α-tin monosulfide, -1% uniaxial strain parallel to [001] by HISS → calculated E_gap 1.53 eV [lab value: unstrained SnS (herzenbergite, Pnma): band gap = 1.1 eV (indirect)]
ordered SrZr0.5Ti0.5O3 (space group C2/m, #12), -1.6% isotropic strain within the (001) plane by r2SCAN+D3(BJ)-ATM → calculated E_gap 3.14 eV
Na2PdC2 (space group P-3m1), -3.6% uniaxial strain along [0001], other dimensions held by rMGGAC → calculated E_gap 0.81 eV [lab value: unstrained Na2PdC2 (P-3m1): smallest direct gap = 2.09 eV (powder, diffuse reflectance)]
Sc3CoIn2 (space group P4/mmm), +1.2% biaxial strain in the (110) plane by PBEsol → calculated E_gap 0.00 eV
GaS2Sb3Se2Te2 (space group Cm, #8) by M05-2X → calculated E_gap 3.01 eV
Al3As4BiGa2InSb (space group Cm, #8) by rSCAN → calculated E_gap 0.18 eV
chalcopyrite silver indium telluride, P = 1 GPa by LDA → calculated E_gap 0.00 eV [lab value: AgInTe2 (I-42d) at ambient pressure: band gap = 0.99 eV (300 K, indirect, absorption)]
La2NbAsO8 (space group I-4m2), +2% biaxial strain in the (100) plane by GW (G0W0 from HSE06) → calculated E_gap 6.90 eV
BaGa2Mg4Pb (space group P4/mmm, #123) by PBEsol → calculated E_gap 0.00 eV
stannite-type CoCu2GeSe4 by HSE06 → calculated E_gap 1.05 eV
ordered Ba0.5Sr0.5Te (space group P4/mmm, #123) by HSE06 → calculated E_gap 2.40 eV
C2SSiTi4 (space group P-6m2, #187) by HSE06 → calculated E_gap 0.00 eV